| formula | space group | experiment | theory | remark | mean atomic volume [A^3/atom] |
|---|---|---|---|---|---|
| calcite-type nickel carbonate | - | volume 8.98 Å³/atom (diffraction) | PBE+D3 | D3 may have made this false | 9 |
| antifluorite rubidium oxide | - | volume 25.52 Å³/atom (diffraction) | r2SCAN+D3 | - | 25 |
| CaZn₂P₂ | P-3m1, trigonal | volume 19.31 Å³/atom (diffraction) | HSEsol | - | 19 |
| V₂GeC MAX phase | - | - | r2SCAN, at 300 K with vibrations | - | 12 |
| potassium lead chloride | P2₁/c, monoclinic | volume 27.44 Å³/atom (diffraction) | vdW-DF-cx | it relaxed far from the starting structure | 27 |
| Na₃WO₄Cl | P4/nmm, tetragonal | volume 16.83 Å³/atom (293 K, diffraction) | DFT (PBE) | - | 17 |
| TiOBr | Pmmn | volume 18.77 Å³/atom (diffraction) | PBE0 | - | 21 |
| LaCu₂ | P6/mmm, hexagonal | volume 20.81 Å³/atom (diffraction) | r2SCAN meta-GGA | - | 21 |
| YLF | I4₁/a, tetragonal | volume 11.93 Å³/atom (diffraction) | r2SCAN+rVV10 | - | 12 |
| Heusler Ni₂ZrSn | - | volume 15.45 Å³/atom (diffraction) | BLYP | - | 16 |
| Tl4Ta2S11 | P-1 | volume 25.74 Å³/atom (diffraction) | r2SCAN+rVV10 | - | 25 |
| γ-copper(I) chloride | - | volume 19.90 Å³/atom (diffraction) | optB86b-vdW | - | 19 |
| trirutile nickel tantalate | - | volume 11.33 Å³/atom (diffraction) | PBE+U | - | 12 |
| spinel tin nitride | Fd-3m, cubic | - | DFT (PBE) | - | 14 |
| Bi₃O₄Cl | C2/c, monoclinic | volume 18.66 Å³/atom (293 K, diffraction) | r2SCANh | - | 19 |
| scheelite hafnium germanate | - | volume 10.34 Å³/atom (diffraction) | rev-vdW-DF2 | - | 10 |
| Ba₃GeS₅ | Pnma, orthorhombic | volume 27.49 Å³/atom (296 K, diffraction) | vdW-DF3-opt2 | - | 27 |
| cubic perovskite barium iridate | - | volume 13.79 Å³/atom (diffraction) | HSE06 hybrid DFT | - | 13 |
| Cs₂Hg₃I₈ | Cm, monoclinic | volume 45.23 Å³/atom (294 K, diffraction) | BLYP | it relaxed far from the starting structure | 63 |
| lithium trihydrogen selenite | Pc, monoclinic | volume 10.77 Å³/atom (diffraction) | rev-vdW-DF2 | - | 11 |
| gadolinium iron borate | R32, rhombohedral | volume 9.87 Å³/atom (297 K, diffraction) | rev-vdW-DF2 | - | 10 |
| CsSbSe2 | P21/c | volume 35.65 Å³/atom (diffraction) | HSE06+D3 | - | 33 |
| chalcopyrite cadmium tin phosphide | - | - | SCAN | - | 25 |
| Tl₆SI₄ | P4/mnc, tetragonal | volume 36.69 Å³/atom (293 K, diffraction) | rev-vdW-DF2 | - | 37 |